Computed values

Task: estimate the PBEsol result for Rb2SrCd2S4 [C2/m] (-1% equibiaxial strain in (001)).
Answer: lowest optical phonon frequency at Γ (imaginary shown as negative) 47.63 cm⁻¹, direction-averaged optical dielectric constant 4.607 and isotropically averaged refractive index n(λ → ∞) 2.147

Task: estimate the r²SCAN result for BaLaZn2Ge2 [P-3m1] (with the lattice vectors of BaLaZn2Si2).
Answer: product of resistivity and electron mean free path along the c direction 92.57 10⁻¹⁶ Ω m²

Q: What does HISS give for Cd2MnSe3 [P6_3mc] (remark: not the ground state)?
A: The volume is 27.8 Å³ per atom.

Q: What does LDA give for YIrNiP2 [I-4m2]?
A: The heat of formation is -1.01 eV per atom.

In experiments on unstrained GaAs (F-43m), the volume is 22.59 Å³/atom (diffraction).
Task: estimate the MS1 result for wurtzite GaAs (-1.5% equibiaxial strain in (11-20)).
Answer: volume 22.6 Å³ per atom

Q: What does PBEsol give for Y2PtAl [Amm2]?
A: The DOS within ~0.4 eV of EF is 0.895 states/eV per atom.

Experimentally, Al2O3 (phase not stated) has a Debye temperature of 1042 K (298 K, from elastic constants).
Q: What does r²SCAN give for theta-Al2O3?
A: The Debye temperature from elastic constants is 887.4 K.

Task: estimate the r²SCAN result for LaCo2Ge2 [I4/mmm].
Answer: DOS within ~0.2 eV of EF 0.704 states/eV per atom

Task: estimate the HSE06 result for SrAgO2 [Cmmm].
Answer: theoretical E_gap 0.00 eV

Q: What does PBEsol give for Ba2TaNbO7 [Cm]?
A: The vt (polycrystal) is 1.767 km/s and the Debye temperature from elastic constants is 218.3 K.

Q: What does r²SCAN give for ScRh2PtB [P4/mmm] (on the lattice of ScRh2NiB) (remark: without LO-TO splitting)?
A: The highest Γ-point phonon frequency is 903 cm⁻¹.

Q: What does BEEF-vdW give for InGa5Bi6 [P3m1]?
A: The lowest optical phonon frequency at Γ (imaginary shown as negative) is 17.30 cm⁻¹.

Q: What does r²SCAN give for In5As4Sb [I-4] (+2.4% shear strain between [001] and [110])?
A: The average nearest-neighbour interatomic distance is 2.660 Å, the shortest Sb nearest-neighbour distance is 2.799 Å and the longest Sb bond length in the first coordination shell is 2.820 Å.

Task: estimate the r²SCAN result for Hf5ZrGa2N2 [Amm2].
Answer: heat of formation -1.14 eV per atom

Task: estimate the WC result for Be2Zn2STe3 [Pm] (remark: doubtful: it includes the strain energy of another functional's geometry).
Answer: heat of formation -0.47 eV per atom

Q: What does LDA give for Ge3C [R3m]?
A: The heat of formation is 0.57 eV per atom.

Q: What does PBEsol give for Be4SeTe3 [P-4m2]?
A: The elastic tensor component C13 is 43.20 GPa, the elastic tensor component C33 is 104.4 GPa, the elastic tensor component C44 is 52.84 GPa, the νH is 0.226, the longitudinal sound speed in the polycrystalline material is 4.939 km/s and the vt (polycrystal) is 2.939 km/s.

Task: estimate the r²SCAN result for Ca4PSbBr2 [P2/m] (with the lattice vectors of Ca4PAsBr2) (remark: without LO-TO splitting).
Answer: highest Γ-point phonon frequency 275 cm⁻¹

Task: estimate the GAM result for NiInAs [P4/nmm].
Answer: volume 18.4 Å³ per atom

Q: What does r²SCAN give for CdSn4S2Se3 [R3m]?
A: The heat of formation is -0.38 eV per atom.

Q: What does r2SCAN+SOC give for PdIn2 [I4/mcm]?
A: The volume is 20.5 Å³ per atom.

Task: estimate the rVV10 result for MoAu8 [I4/mmm].
Answer: net magnetic moment μ 0.32 μB/atom

Q: What does MS2 give for ZnNi2Sb [Fm-3m] (with the lattice vectors of MgNi2Sb)?
A: The DOS within ~0.2 eV of EF is 0.366 states/eV per atom, the mean magnitude of the group velocity on the Fermi surface is 6.731 10⁵ m/s and the largest local magnetic moment (spin contribution) is 0.000 Bohr magnetons.

Q: What does SevenNet-l3i5 (machine-learned potential) give for L12 Fe3Ge ((001)-plane biaxial strain: +1.6%, cell clamped out of plane)?
A: The lowest optical phonon frequency at Γ (imaginary shown as negative) is 118.0 cm⁻¹.